First-principles data

As measured, NbS (P63/mmc) has a volume of 15.42 Å³/atom (diffraction). NiAs-type niobium monosulfide in P6_3/mmc was studied in HSE06, where its cell volume per atom equals 15.2 Å^3/atom.
Within SevenNet-l3i5 (machine-learned potential), monoclinic In3Al2Ga2SbAs6 in Cm is found to have a cell volume per atom of 27.0 Å^3/atom.
orthorhombic RbKAuAs in Ama2 was studied in SCAN+rVV10, where its cell volume per atom equals 30.5 Å^3/atom.
Experimentally, AlSb (F-43m) has a volume of 28.86 Å³/atom (diffraction). Within HSE06, AlSb in P63/mmc is found to have a cell volume per atom of 23.1 Å^3/atom.